Computed values

Formula & Space group & System & experiment & Functional & Remark & Result \\
\hline
(111) L12-ordered Fe3Pt surface & - & slab thickness = 4.3 Å & - & GGA-PBEsol & - & work function 4.9 eV \\
(010) Ga3As2Sb surface & Imm2 & slab thickness = 12.3 Å & - & GGA-PBEsol & - & mean distance to the nearest neighbour 2.493 Å; distance between the film's outermost nuclei 10.84 Å; shortest distance between two atoms 2.465 Å \\
InGa3As2Sb2 & Pm & - & - & PET-OMAD-S (machine-learned potential) & - & volume 27 Å³ per atom \\
(110) PbSn4Se5 surface & I4/mmm & slab thickness = 6.0 Å & - & rVV10 & - & calculated smallest direct gap 0.599 eV \\
In2GaAl3P3As3 & Cm & (010) surface, 18.2 Å film & - & r2SCAN+D3(BJ) & - & ionization potential 5.5 eV \\
TiSn3O8 & P3m1 & - & - & GGA-PBEsol & - & volume 28 Å³ per atom \\
(11-20) Cd2Zn3S4Te surface & R3m & slab thickness = 8.1 Å & - & GGA-PBE & - & surface energy 0.1 J/m² \\
HfSSe & P3m1 & bromine dopant on a sulfur site, on 1 of 9 sublattice sites & - & LAK & - & calculated widest gap near the Fermi level 1.132 eV; calculated gap between filled and empty levels 0.000 eV \\
Ga2PAs & P3m1 & neutral arsenic on the phosphorus site, 36-atom supercell & - & GGA-PBE & - & mean outward shift of the defect site's first shell of neighbours 0.066 Å; largest shift of a host atom 0.076 Å \\
(100) LaCuSb2 surface & P4/nmm & slab thickness = 4.3 Å & - & GGA-PBEsol & - & density of states within about 0.2 eV of the Fermi level 0.437 states/eV per atom \\
(11-20) CuPt-ordered GaAlAs2 surface & - & slab thickness = 10.1 Å & - & HSE06@PBE & - & ionization potential 5.5 eV \\
Ga4AlAsP2Sb2 & Cm & - & - & LDA & - & volume 23 Å³ per atom \\
cadmium oxide & Fm-3m & - & bulk modulus 147 GPa (powder, high-pressure X-ray diffraction) & rSCAN & - & bulk modulus 150 GPa \\
(0001) W4Mo surface & R-3m & slab thickness = 4.5 Å & - & AM05 & - & density of states within about 0.2 eV of the Fermi level 0.701 states/eV per atom \\
YScInN3 & Imm2 & titanium dopant on an indium site, on 1 of 9 sublattice sites & - & PET-OMat-S (machine-learned potential) & - & substitution energy -3.7 eV \\
InScO3 & R32 & neutral In vacancy, 40-atom cell & - & GGA-PBEsol & - & net spin moment of the cell 2.998 μB; largest spin moment on one atom 0.401 μB \\
(11-20) MgZn3O4 surface & R-3m & slab thickness = 7.6 Å & - & rigid-ion Morse (force field) & - & surface energy 2.0 J/m² \\
Ba2NaAgCu2O4 & P-1 & neutral copper vacancy (8-fold site), 30-atom supercell & - & GGA-PBE & - & mean outward shift of the defect site's first shell of neighbours 0.227 Å; largest shift of a host atom 0.697 Å \\
Ag4IBr3 & Pm-3m & - & - & SevenNet-0 (machine-learned potential) & - & highest zone-centre vibration of the computed cell 98.78 cm⁻¹; energy of mixing from AgBr and AgI in the Fm-3m structure -2.155 meV/atom \\
CaBe2Ge2 & P4/nmm & (100) surface, 12.1 Å film & - & GGA-PBE & - & density of states within about 0.2 eV of the Fermi level 0.217 states/eV per atom \\
PbBi2Se4 & R-3m & sheet, 1 layer & - & rev-vdW-DF2 & - & ionization potential 6.1 eV \\
Zn5In & R32 & aluminum dopant on a zinc site (9-fold site), on 1 of 20 sublattice sites & - & GGA-PBE & doubtful & density of states within about 0.4 eV of the Fermi level 0.266 states/eV per atom \\
(010) HfTaNbC3 surface & Imm2 & slab thickness = 9.0 Å & - & rev-vdW-DF2 & doubtful: it includes the strain energy of another functional's geometry & surface energy 1.9 J/m² \\
(11-20) Pb2SeTe surface & R-3m & slab thickness = 6.8 Å & - & GGA-PBE & - & work function 4.4 eV \\
rutile HfO2 & P42/mnm & (100) surface, 7.2 Å film & - & GGA-PBE & - & ionization potential 7.4 eV \\
cubic aluminum phosphide & - & - & - & GFN1-xTB (tight binding) & - & volume 21 Å³ per atom \\
CoCu & P2/m & (001) surface, 12.1 Å film & - & GGA-PBEsol & - & mean distance to the nearest neighbour 2.406 Å; distance between the film's outermost nuclei 10.26 Å; shortest distance between two atoms 2.362 Å \\
Sr2CaMoO6 & Fm-3m & - & Sr2CaMoO6 (P21/c): band gap 2.7 eV (powder, diffuse reflectance) & HSE06@PBE & - & calculated band gap 3.9 eV \\
(001) TiMoN2O2 surface & C2/m & slab thickness = 6.3 Å & - & optB88-vdW & - & ionization potential 6.4 eV \\
Hf2Zr2N3 & R3m & niobium dopant on a hafnium site (6-fold site), on 1 of 8 sublattice sites & - & GGA-PBE & - & substitution energy 1.4 eV \\
(100) Pb3Se2Te surface & Immm & slab thickness = 4.5 Å & - & GGA-PBE & - & mean distance to the nearest neighbour 2.895 Å; distance between the film's outermost nuclei 2.475 Å; shortest distance between two atoms 2.849 Å \\
WMn2Sn & Fm-3m & - & - & GGA-PBE & - & density of states within about 0.4 eV of the Fermi level 0.517 states/eV per atom \\